Ce1 Ir1 Zn2(010) in Cmcm by r2SCAN meta-GGA -> E_surf 1.36 J/m2
CeGa2Al2 in I4/mmm, (001) surface by r2SCAN meta-GGA -> E_vac − EF 2.82 eV
Bi3AsTe6 in R3m by r2SCAN meta-GGA -> absolute CBM offset between spin channels 0.00 eV, CB to CB+1 separation ΔE at the CBM k-point 0.20 eV, smallest energy separation to the next band among states near the valence band maximum 0.31 eV, mh* along the lightest direction 0.07 m_e, effective hole mass mh* along the direction of largest mass 0.26 m_e, energy separation between the VBM and the opposite-spin valence band edge 0.00 eV
I2 La2 Pd1 in R-3m by r²SCAN+rVV10 -> magnetic moment 0.00 μB/atom
Al4 Ba7 Ge9 in Fmm2 by r2SCAN meta-GGA -> incompressibility 41 GPa
Cl6 Mg2 Sr1 in P-31m by r²SCAN+rVV10 -> incompressibility 39 GPa
C1 Sc1 Ta1 in P-3m1 by r²SCAN+rVV10 -> magnetic moment 0.00 μB/atom
ScNiB2 in Pnma by r2SCAN meta-GGA -> average volume per atom 10.3 A^3/atom
C6 Ta5 Ti1 in C2/m by r2SCAN meta-GGA -> E_form -0.77 eV atom⁻¹
Bi4 Cu4 O32 Se1 W7(1-10) in P1 by r2SCAN meta-GGA -> E_surf 0.56 J/m2
Hf15 N8 Sc1 in Imm2 by r2SCAN meta-GGA -> magnetic moment 0.00 μB/atom
Pb3SnO5 in P21 by r²SCAN+rVV10 -> calculated band-gap energy 2.68 eV
Ca1 O6 Ta2(201) in Pnma, against: InP by band alignment (HSE06, as a correction to r²SCAN) -> HSE06 conduction band offset relative to InP 1.80 eV, Ev(InP) − Ev at the HSE06 level 1.96 eV, lower of the electron and hole barriers from InP (HSE06, most stable facet) 1.80 eV
Al4 Li1 Ru3 in Pmmm by DFT-LDA -> average volume per atom 13.0 A^3/atom
CoAl4 in Cmmm by r²SCAN, from the Fermi surface -> average Drude plasma frequency 4.68 eV
La2 Ru1 in Pnma by r2SCAN meta-GGA -> modulus of rigidity (G) 18 GPa, Young's modulus of elasticity 47 GPa
Sc5Ru in C2/m by r²SCAN+rVV10 -> modulus of rigidity (G) 39 GPa, Young's modulus of elasticity 99 GPa
Bi1 Te2 Y3 in Immm by r2SCAN meta-GGA -> modulus of rigidity (G) 31 GPa, Young's modulus of elasticity 81 GPa
Al2 C2 Hf1 Nb3(10-10) in P6₃/mmc by r2SCAN meta-GGA -> E_surf 2.08 J/m2
In2 O16 P4 Sr3 in P2₁/c, V_O⁰, O-rich regime by HSE06 hybrid DFT -> formation energy 4.40 eV
Os1 Si1 V6(110) in Pm-3 by r2SCAN meta-GGA -> E_surf 3.16 J/m2
Tb16ZnP15 in Im-3m by r2SCAN meta-GGA -> E_form -1.75 eV atom⁻¹
Cu1 S2 Sc1 in P3m1 by HSE06 hybrid DFT -> calculated band-gap energy 1.89 eV; vs measured: band gap = 2.05 eV (powder, diffuse reflection spectroscopy)
Cu1 Sr1 in P6₃/mmc by r²SCAN+rVV10 -> incompressibility 26 GPa
Co3 Pt3 Ti2 in Pmmm by r2SCAN meta-GGA -> E_form -0.62 eV atom⁻¹
Bi5 O9 Sr1 in P1 by r²SCAN+rVV10 -> barrier height for layer gliding 11.55 meV/Å^2, interlayer slip barrier (harder-to-shear interface if there are two) 11.55 meV/Å^2
Rb3Au7 in Cmmm by r2SCAN meta-GGA -> E_form -0.31 eV atom⁻¹
Al1 Cu2 Ga1 Se4 in I-4 by r2SCAN meta-GGA -> incompressibility 71 GPa
Hf2 Se1(0001) in P6₃/mmc by the study of adsorption in BEEF-vdW (on RPBE's structures) -> BEEF-vdW ensemble spread of the H* binding energy 0.07 eV
C2 Nb1 Sc2 in C2/c by r2SCAN meta-GGA -> surface energy of the most stable facet and termination in the C-rich limit 1.61 J/m2, Φ (lowest-energy face, lowest-energy termination, C-rich limit) 3.27 eV
Ca1 Ge1 O5 Ti1 in C2/c by r2SCAN meta-GGA -> electronic dielectric permittivity εel (r2SCAN meta-GGA) 4.32
Dy5SiS5 in Cm by r2SCAN meta-GGA -> incompressibility 72 GPa